DFT results

Q: What does DFT-r2SCAN give for Cs₂K₂OBr₂ (space group I4/mmm)?
A: The formation energy is -1.74 eV per atom.

Task: estimate the DFT-PBEsol result for HfVGa (space group Imma).
Answer: volume 16.0 Å³ per atom

Q: What does DFT-PBEsol give for the calcium zinc silicide CaZnSi₂ (space group R3̄m)?
A: The calculated band gap is 0.00 eV.

Q: What does BLYP give for rhombohedral KNbO₃ (space group R3m)?
A: The volume is 13.9 Å³ per atom.
Experiment gives KNbO3 (P4mm) a volume of 12.98 Å³/atom (diffraction).

Q: What does DFT-PBEsol give for PbCd2S3 (space group Imm2) (+4.5% uniaxial strain along [001], other dimensions held)?
A: The energy relative to the unstrained cell is 9.907 meV/atom and the uniaxial stress, positive in tension is 2.527 GPa.

Q: What does B1WC give for the barium scandium fluoride BaScF₅ (space group P4/mmm) (same cell size and shape as BaYF₅)?
A: The calculated smallest direct gap is 6.397 eV.

Q: What does rev-vdW-DF2 give for the cadmium tungsten nitride CdWN₂ (space group P6₃mc)?
A: The volume is 12.2 Å³ per atom.

Task: estimate the DFT-PBEsol result for SnGe₃Si₈ (space group P3m1).
Answer: bulk modulus 80 GPa

Q: What does DFT-r2SCAN give for TiTaRu₄Al₂ intermetallic (space group P4/mmm)?
A: The phonon-limited resistivity at 300 K is 21.6 μΩ cm.

Q: What does optB86b-vdW give for HfZrAsP (space group R3m)?
A: The density of states within about 0.4 eV of the Fermi level is 0.221 states/eV per atom.

Q: What does DFT-r2SCAN give for Sr2Mg2Ag4AlIn3 (space group Cm)?
A: The formation energy is -0.30 eV per atom.

Q: What does DFT (LDA) give for HfSn₂GeO₈ (space group Cmm2)?
A: The electron effective mass is 0.29 electron masses.